First-principles data

compound	space group	system	functional	remark	result	measured
GeSi7C2	R3m	at 2 GPa	SG4	-	density of states within about 0.2 eV of the Fermi level 0.149 states/eV per atom	-
MnCo2Sn	Fm-3m	+3% uniaxial strain along [110], other dimensions held	HSE06 hybrid DFT	-	density of states within about 0.2 eV of the Fermi level 0.535 states/eV per atom; spin polarisation near the Fermi level -60.19 %; largest spin moment on one atom 4.132 μB	unstrained MnCo2Sn (L2_1, Fm-3m): ordered moment = 3.6 μB (for Mn)
RuZrS	F-43m	-	DFT-LDA	-	density of states within about 0.2 eV of the Fermi level 0.128 states/eV per atom	-
GaZnAuTi	Pmmm	-	vdW-DF	-	density of states within about 0.2 eV of the Fermi level 0.684 states/eV per atom; mean Fermi velocity 3.975 10⁵ m/s	-
bcc Ta	-	-1.2% uniaxial strain along [111]	r2SCAN meta-GGA	-	density of states within about 0.2 eV of the Fermi level 1.273 states/eV per atom; mean Fermi velocity 6.155 10⁵ m/s; Drude plasma energy (mean over directions) 8.878 eV; Drude plasma energy (in the basal plane) 8.865 eV; Drude plasma energy (along c) 8.904 eV; resistivity times mean free path, ρλ (mean over directions) 4.321 10⁻¹⁶ Ω m²	unstrained Ta (Im-3m): plasma energy = 7.2 eV (295 K, Drude fit), plasma energy = 6.2 eV
Ge<sub>2</sub>SiC	P-4m2	at 12 GPa	TPSS	-	density of states within about 0.2 eV of the Fermi level 0.058 states/eV per atom	-
TaZrTiSe<sub>6</sub>	P3m1	-	DFT-LDA	-	density of states within about 0.2 eV of the Fermi level 0.418 states/eV per atom	-
AgPd<sub>2</sub>Sb	Fm-3m	-	HSE06 hybrid DFT	-	density of states within about 0.2 eV of the Fermi level 0.385 states/eV per atom; mean Fermi velocity 8.347 10⁵ m/s	-
IrPtW<sub>2</sub>	Amm2	-	r2SCAN meta-GGA	-	density of states within about 0.2 eV of the Fermi level 0.688 states/eV per atom	-
hcp Pb	-	-	DFT (PBEsol)	-	density of states within about 0.2 eV of the Fermi level 0.535 states/eV per atom; mean Fermi velocity 11.93 10⁵ m/s; shear modulus (Hill average) 13.38 GPa; Young's modulus (Hill average) 36.76 GPa; elastic constant C11 68.48 GPa; elastic constant C12 44.38 GPa	Pb (Fm-3m): shear modulus = 5.5 GPa (293 K), Young's modulus = 16 GPa
SnAl<sub>2</sub>Ni<sub>3</sub>	P-3m1	-	optB88-vdW	-	density of states within about 0.2 eV of the Fermi level 0.320 states/eV per atom	-
In<sub>5</sub>CoLa	P4/mmm	-	vdW-DF-C09	-	density of states within about 0.2 eV of the Fermi level 0.404 states/eV per atom	-
ScPdIn2	P4/mmm	-	DFT (PBEsol)	doubtful	density of states within about 0.2 eV of the Fermi level 0.702 states/eV per atom	-
La4As	Pm-3m	-	HSE06 hybrid DFT	-	density of states within about 0.2 eV of the Fermi level 1.438 states/eV per atom; shear modulus (Hill average) 15.15 GPa; Young's modulus (Hill average) 40.39 GPa; elastic constant C11 86.81 GPa; elastic constant C12 16.86 GPa; elastic constant C44 7.97 GPa	-
Ta<sub>2</sub>ZrTiN<sub>4</sub>	Pmm2	-	vdW-DF3-opt2	-	density of states within about 0.2 eV of the Fermi level 0.365 states/eV per atom	-
NbVAl	Imma	-	LDA (VWN)	-	density of states within about 0.2 eV of the Fermi level 0.944 states/eV per atom	-
InNiAu<sub>2</sub>	I4/mmm	on the lattice of Au2AgIn	DFT-LDA	-	density of states within about 0.2 eV of the Fermi level 0.557 states/eV per atom; mean Fermi velocity 7.094 10⁵ m/s; largest spin moment on one atom 0.000 μB	-
In<sub>2</sub>Pd<sub>3</sub>	I4/mmm	-	SCAN+rVV10	-	density of states within about 0.2 eV of the Fermi level 0.325 states/eV per atom	-
SnCuRhHf	F-43m	-	r2SCAN meta-GGA	-	density of states within about 0.2 eV of the Fermi level 0.254 states/eV per atom; mean Fermi velocity 3.065 10⁵ m/s; shear modulus (Hill average) 29.15 GPa; Young's modulus (Hill average) 82.65 GPa; elastic constant C11 175.2 GPa; elastic constant C12 164.0 GPa	-
Zn<sub>3</sub>Sc	P6<sub>3</sub>/mmc	-	rMS-RPBEl	-	density of states within about 0.2 eV of the Fermi level 0.452 states/eV per atom	-
CuIrMg<sub>4</sub>	I422	-	BEEF-vdW	-	density of states within about 0.2 eV of the Fermi level 0.238 states/eV per atom; Drude plasma energy (mean over directions) 2.568 eV; Drude plasma energy (in the basal plane) 2.626 eV; Drude plasma energy (along c) 2.447 eV; resistivity times mean free path, ρλ (mean over directions) 38.97 10⁻¹⁶ Ω m²; resistivity times mean free path, ρλ (in the basal plane) 34.89 10⁻¹⁶ Ω m²	-
Cd<sub>4</sub>PdSr	P-6m2	on the lattice of SrPdAg4	vdW-DF-cx	-	density of states within about 0.2 eV of the Fermi level 0.507 states/eV per atom	-
Zr<sub>2</sub>S	P6<sub>3</sub>/mmc	-0.75% uniaxial strain along [0001]	r2SCAN+SOC	-	density of states within about 0.2 eV of the Fermi level 0.373 states/eV per atom; energy relative to the unstrained cell 0.744 meV/atom; uniaxial stress, positive in tension -1.680 GPa	-
Ba2N2F	C2/c	+2% biaxial strain in the (001) plane, other dimensions held	DFT (PBEsol)	-	density of states within about 0.2 eV of the Fermi level 0.416 states/eV per atom; energy relative to the unstrained cell 3.667 meV/atom; mean in-plane stress, positive in tension 1.242 GPa	-